Q: What does r2SCAN give for Ti33N40 (space group P-1, #2)?
A: The volume per atom is 10.1 Å^3/atom.

When Y2O3 (Ia-3) is measured, the volume is 15.07 Å³/atom (298 K, diffraction).
Q: What does r2SCAN give for Y2O3 (space group Pn-3m)?
A: The volume per atom is 15.1 Å^3/atom.